r2SCAN+U run on NiTeO₃ in Pnma finished: mean atomic volume = 11.7 Å3/atom
r²SCAN run on TlAgSrF6 in P42nm finished: magnitude of C_Q(Sr) = 38.2 MHz, highest pure quadrupole resonance frequency of strontium = 6.35 MHz
r²SCAN run on LaNi₂Cu₂ in I4/mmm finished: reflection dip wavelength λ_dip = 530 nm, R_min at the reflectivity dip = 55 %
r2SCAN+rVV10 run on C₅H₁₃NO in P2₁/c finished: average QTAIM charge of C = 0.08 e, average QTAIM charge of H = 0.16 e, average QTAIM charge of O = -1.29 e, average QTAIM charge of N = -1.16 e
r2SCAN+rVV10 run on BaSrCdSb₂ in Cmc2₁ finished: CBM effective mass = 0.30 m_0
r²SCAN run on CeRhGe in Pnma finished: mean atomic volume = 19.5 Å3/atom [lab value: volume = 19.69 Å³/atom (diffraction)]
r²SCAN run on LaCuF₆ in R3̄ finished: principal component of the electric field gradient at the lanthanum site = -0.34 ×10²¹ V/m², lanthanum electric field gradient (EFG) asymmetry parameter = 0.00, magnitude of C_Q(La) = 1.70 MHz, highest pure quadrupole resonance frequency of lanthanum = 0.364 MHz, principal component of the electric field gradient at the copper site = 0.061 ×10²¹ V/m², copper electric field gradient (EFG) asymmetry parameter = 0.00
r²SCAN run on Hf₂TiC₃ in Pnma finished: interband imaginary permittivity ε″ at 0.5 eV = 30, interband imaginary permittivity ε″ at 0.75 eV = 32, interband imaginary permittivity ε″ at 1 eV = 25, interband imaginary permittivity ε″ at 1.25 eV = 21, interband imaginary permittivity ε″ at 1.5 eV = 18, interband imaginary permittivity ε″ at 2 eV = 15